Computed values

WC run on Mg2Cd2SeTe3 (Fmm2, #42) finished: electron effective mass m* = 0.12 m₀
PBE0 run on LuScO3 (R3m, #160), uniaxially strained by +3% along [0001] finished: computed E_gap = 5.48 eV
DFT-PBEsol run on Sn4S2SeTe, sheet finished: E_vac − E_CBM = 3.36 eV
GLLB-SC run on Al6P3As2Sb (C2, #5) finished: harmonic mean of the directional hole effective masses = 0.332 m₀
PET-OMAD-S (machine-learned potential) run on HfZrO4 (P-4m2), +1% uniaxial strain along [100] finished: cell volume per atom = 11.0 Å3/atom
DFT (LDA) run on CsLiPb2Cl6 (P4/mmm), at 3 GPa finished: cell volume per atom = 30.1 Å3/atom
vdW-DF-cx run on rocksalt LaSb finished: cell volume per atom = 34.0 Å3/atom [experiment: volume 34.35 Å³/atom (diffraction)]
DFT-PBE run on cubic perovskite SrRuO3 finished: net magnetic moment μ = 0.33 μB per atom [experiment: SrRuO3 (orthorhombic distorted perovskite (GdFeO3 type), Pnma): saturation moment per atom 0.28 μB (high-field magnetization)]
PBE+D3(BJ) run on SiCO4 (Cmmm) finished: cell volume per atom = 7.7 Å3/atom
DFT-PBE run on YAlB2N4 (Pm, #6) finished: mean distance d_avg of the 4 nearest atoms from the Y site = 2.257 angstrom
DFT (LDA) run on Ta2Nb4C3 (C2/m, #12), ordering with C2/m symmetry, 39% of pairs unlike finished: cell volume per atom = 13.5 Å3/atom
SevenNet-0 (machine-learned potential) run on Mg3P2 (Pn-3m, #224), biaxially strained by -1.5% in the (111) plane finished: cell volume per atom = 21.7 Å3/atom [experiment: unstrained Mg3P2 (Pn-3m): volume 20.75 Å³/atom (diffraction)]